In experiments on RuGa (Pm-3m), the volume is 13.64 Å³/atom (diffraction). At the PBE level, B2 RuGa shows a volume of 14 Å^3/atom.